DFT results

barium titanate (BaTiO3) (Pm-3m) / DFT-LDA / atomic volume: 12.2 Å^3/atom; vs measured: volume = 12.86 Å³/atom (diffraction)
Al2InN4Y (Pmmm) / r2SCAN meta-GGA / atomic volume: 11.4 Å^3/atom
AlB2-type magnesium diboride / SevenNet-0 (machine-learned potential) / atomic volume: 9.6 Å^3/atom; vs measured: volume = 9.68 Å³/atom (diffraction)
tetragonal tungsten trioxide (P4/ncc) / DFT (PBEsol) / atomic volume: 13.6 Å^3/atom; vs measured: volume = 13.74 Å³/atom (diffraction)
CaCu5-type lanthanum pentanickel / DFT (PBEsol) / atomic volume: 13.8 Å^3/atom; vs measured: volume = 14.42 Å³/atom (diffraction)
Cu3Au-type MnNi3 / DFT (PBE) / atomic volume: 11.3 Å^3/atom; vs measured: volume = 11.60 Å³/atom (diffraction)
SnCSi4 (P1) / PET-OMAD-S (machine-learned potential) / atomic volume: 18.0 Å^3/atom
β-MoNi4 / DFT (PBEsol) / atomic volume: 11.2 Å^3/atom; vs measured: volume = 11.66 Å³/atom (diffraction)
CuAu-ordered AsGa2Sb (P-4m2) / PET-MAD-S 1.6 (machine-learned potential) / atomic volume: 25.8 Å^3/atom
Ta3Nb3As2P4 (Cm) / DFT (PBEsol) / atomic volume: 16.0 Å^3/atom
Pt3S2Se3Te (R3) / DFT (PBEsol) / atomic volume: 20.1 Å^3/atom
yttrium chloride (YCl3) (C2/m) / PBE+D3(BJ) / atomic volume: 30.0 Å^3/atom; vs measured: volume = 31.05 Å³/atom (diffraction)